Calculated properties

According to HSE06, strontium hafnate (SrHfO3) (R3m) has a calculated minimum vertical band gap of 5.671 eV. When SrHfO3 (Pnma) is measured, the band gap is 6.1 eV (film, spectroscopic ellipsometry).
At the HSE06@PBE level, InGaN2 (P3m1) ((0001) in-plane biaxial strain of +0.75%) shows a calculated minimum vertical band gap of 1.461 eV. Experimentally, In0.5Ga0.5N (alloy, wurtzite, P63mc) has a band gap of 1.75 eV (film, 295 K, optical absorption).